Calculated properties

## S5 Se3 Sn3 Zr1 in R3m
r2SCAN results
volume: 25.1 Å³ per atom

## O2 Si1 in R32
HSE06 results
volume: 16.0 Å³ per atom
experiment: O2 Si1 (P3221): volume 12.58 Å³/atom (298 K, diffraction)

## N6 Ta4 V1 Zr1 in P-6
rMS-RPBEl results
volume: 11.3 Å³ per atom

## As1 Lu1 O6 Sr2 in C2/m
PBEsol results
volume: 12.5 Å³ per atom

## Cd2 Hg3 S1 Se1 Te3 in Cm
r2SCAN results
volume: 32.0 Å³ per atom

## B1 Fe1 in P-6m2, ε_biax = +0.75% in the (11-20) plane
PET-OMAD-S (machine-learned potential) results
volume: 8.0 Å³ per atom
experiment: unstrained B1 Fe1 (Pnma): volume 8.23 Å³/atom (300 K, diffraction)

## La2MnCoSi6 in Amm2, -1.5% biaxial strain in the (001) plane
r2SCAN+SOC results
volume: 16.7 Å³ per atom

## Au1 In1 S2 in R-3m, +2% [0001] uniaxial strain
PBEsol results
volume: 23.4 Å³ per atom

## Cd1 Hg5 S4 Se2 in P1
rVV10 results
volume: 25.6 Å³ per atom

## Ga2 Ni1 Rh3 in P-3m1
HSE06 results
volume: 13.2 Å³ per atom

## corundum-type Ga2O3, ε_biax = +1% in the (10-10) plane
PBEsol results
volume: 9.9 Å³ per atom
experiment: unstrained Ga2O3 (C2/m): volume 10.44 Å³/atom (273 K, diffraction)

## Cl4 Cu1 Ga1 in I-4
PET-OMat-S (machine-learned potential) results
volume: 27.9 Å³ per atom
experiment: Cl4 Cu1 Ga1 (P-42c): volume 24.90 Å³/atom (288 K, diffraction)

## FeSi-type CoSi, -1.5% [111] uniaxial strain
GFN1-xTB (tight binding) results
volume: 11.4 Å³ per atom

## Al5 Sr2 Zn3 in P-4m2
r2SCAN+rVV10 results
volume: 20.8 Å³ per atom

## SrCa2TeO6 in R-3
MACE-MPA-0+D3(BJ) (machine-learned potential) results
volume: 14.4 Å³ per atom

## Ga1 Ge1 La1 Rh2 in I4mm
PBEsol results
volume: 18.3 Å³ per atom

## Hf1 Mo3 Nb2 in Cmmm
LDA results
volume: 16.4 Å³ per atom

## Cd1 Pb2 Sb4 Zn1 in I-4
PBEsol results
volume: 34.0 Å³ per atom

## Ca1 N2 Si1 in Cmce
r2SCAN results
volume: 12.5 Å³ per atom
experiment: Ca1 N2 Si1 (Pbca): volume 12.11 Å³/atom (150 K, diffraction)

## Al2 Se1 Te1 in P-6m2
PET-OMAD-S+D3(BJ) (machine-learned potential) results
volume: 25.9 Å³ per atom

## Fe2 In1 Ni2 in R-3m
HSE12s results
remark: doubtful
volume: 14.1 Å³ per atom

## Co3 Cu1 N1 in Pm-3m
HSE12 results
volume: 10.6 Å³ per atom

## In1 N1
r2SCAN results
volume: 15.6 Å³ per atom
experiment: volume 15.39 Å³/atom (diffraction)

## SnO2 in Pbca
rigid-ion Morse (force field) results
volume: 11.4 Å³ per atom
experiment: SnO2 (P42/mnm): volume 11.92 Å³/atom (diffraction)